Calculated properties

β-tin silicon by PBEsol (remark: without LO-TO splitting) => ω_max(Γ) 335 cm-1 [observed: Si (diamond cubic, Fd-3m): highest zone-centre phonon 520.4 cm⁻¹ (Raman spectroscopy)]
tetragonal Ru₂GeSi (P4/mmm) by PBEsol (remark: without LO-TO splitting) => ω_max(Γ) 404 cm-1
L12 Ir₃Nb, on the lattice of HfIr3 by revPBE (remark: without LO-TO splitting) => ω_max(Γ) 152 cm-1
cubic C (carbon) (Fd3̄m), at 3 GPa by PBEsol (remark: without LO-TO splitting) => ω_max(Γ) 1315 cm-1 [observed: C (diamond, Fd-3m) at ambient pressure: highest zone-centre phonon 1332 cm⁻¹ (single crystal, T2g, Raman)]